{"compound": "Cs₂MnS₂", "space_group": "Ibam, #72", "method": "DFT-HSE06", "calculated Eg [eV]": 3.4}
{"compound": "2H-gallium(III) arsenide", "method": "DFT-HSE06", "calculated Eg [eV]": 1.3, "lab value": "GaAs (F-43m): band gap 1.42 eV (300 K)"}
{"compound": "CuFeIrS4", "space_group": "Imma", "method": "DFT-r2SCAN", "calculated Eg [eV]": 0.0}
{"compound": "Mg₁₂Cd₄Te₁₅S", "space_group": "R3m, #160", "method": "HSEsol", "calculated Eg [eV]": 2.6}
{"compound": "LiTmSiO4", "space_group": "Pnma", "method": "DFT-HSE06", "remark": "4f levels left out", "calculated Eg [eV]": 6.7}
{"compound": "Sc₂SnN", "space_group": "P6₃/mmc, #194", "method": "DFT-HSE06", "calculated Eg [eV]": 0.0}
{"compound": "BiSiTe₃", "space_group": "P3̄1m, #162", "method": "DFT-HSE06", "calculated Eg [eV]": 1.2, "lab value": "BiSiTe3 (R-3): band gap 0.25 eV (infrared absorption edge)"}
{"compound": "BaTi5O11", "space_group": "P21/c", "method": "DFT-HSE06", "calculated Eg [eV]": 4.4}
{"compound": "CsGaSe3", "space_group": "P21/c", "method": "DFT-PBEsol", "calculated Eg [eV]": 1.6, "lab value": "optical gap 2.17 eV (at an unstated temperature, by diffuse reflectance, on a powder)"}
{"compound": "AgIn₃Sb₂Te₂", "space_group": "P4̄m2, #115", "method": "DFT-HSE06", "calculated Eg [eV]": 0.5}
{"compound": "GeICl₃", "space_group": "P2₁/m, #11", "method": "G0W0 with spin-orbit coupling", "calculated Eg [eV]": 5.7}
{"compound": "MnSn₈Ge₁₅O₄₈", "space_group": "P1, #1", "method": "DFT-r2SCAN", "calculated Eg [eV]": 1.2}
{"compound": "SrGa₂Sb₂", "space_group": "R3̄m, #166", "method": "DFT-r2SCAN", "calculated Eg [eV]": 0.0}
{"compound": "Hg₂CdTe₃", "space_group": "Cc, #9", "system": "start: HSE06", "method": "GW (G0W0 from HSE06)", "calculated Eg [eV]": 0.6}
{"compound": "CuHg₂AlTe₄", "space_group": "Pmn2₁, #31", "method": "DFT-HSE06", "calculated Eg [eV]": 1.0}
{"compound": "Li₂FeW₂O₈", "space_group": "P1̄, #2", "method": "DFT-HSE06", "calculated Eg [eV]": 2.5}
{"compound": "LiSiF₅", "space_group": "C2/c, #15", "method": "r2SCAN+rVV10", "calculated Eg [eV]": 8.6}
{"compound": "Sc₃MoN₄", "space_group": "P1̄, #2", "system": "nonmagnetic calculation", "method": "DFT-r2SCAN", "calculated Eg [eV]": 0.0}
{"compound": "Zr₂FeNiSb₂", "space_group": "R3m, #160", "method": "DFT-HSE06", "calculated Eg [eV]": 1.4}
{"compound": "Sr₃Ga₂O₆", "space_group": "R3c, #161", "method": "HSEsol", "calculated Eg [eV]": 4.7}
{"compound": "Mg₃CoV₁₆O₃₆", "space_group": "I4, #79", "method": "r2SCAN+U", "calculated Eg [eV]": 2.0}
{"compound": "Zr₇ReO₁₆", "space_group": "P1, #1", "method": "DFT-r2SCAN", "calculated Eg [eV]": 1.9}
{"compound": "Tl₂CdBr₈", "space_group": "C2/m, #12", "system": "start: r²SCAN", "method": "GW (G0W0 from r2SCAN)", "calculated Eg [eV]": 2.7}
{"compound": "ordered Sc₁.₅Ga₀.₅N", "space_group": "P6₃/mmc, #194", "method": "DFT-HSE06", "calculated Eg [eV]": 0.0}
{"compound": "CaCd₂ZnTe₄", "space_group": "I4̄, #82", "method": "DFT-HSE06", "calculated Eg [eV]": 2.1}
{"compound": "Y₄Mg₃In", "space_group": "R3̄m, #166", "method": "DFT-r2SCAN", "calculated Eg [eV]": 0.0}
{"compound": "In₈Ir(PF₆)₇F₆", "space_group": "P1̄, #2", "method": "DFT-HSE06", "calculated Eg [eV]": 0.7}
{"compound": "Cu2GaAlSe4", "space_group": "I-4", "method": "DFT-HSE06", "calculated Eg [eV]": 1.8, "lab value": "CuAl0.5Ga0.5Se2 (alloy): band gap 2.21 eV (single crystal, 10 K, from A exciton series, wavelength-modulated reflectivity)"}
{"compound": "Si2ON2", "space_group": "Cmc21", "method": "r2SCAN+rVV10", "calculated Eg [eV]": 5.6}
{"compound": "Sr₂Mg₇", "space_group": "R3̄m, #166", "method": "DFT-r2SCAN", "calculated Eg [eV]": 0.0}
{"compound": "Mg₂Zn₁₁", "space_group": "Pm3̄, #200", "method": "r2SCAN+rVV10", "calculated Eg [eV]": 0.0}
{"compound": "V₄S₉Br₄", "space_group": "P4/nmm, #129", "method": "DFT-HSE06", "calculated Eg [eV]": 1.6}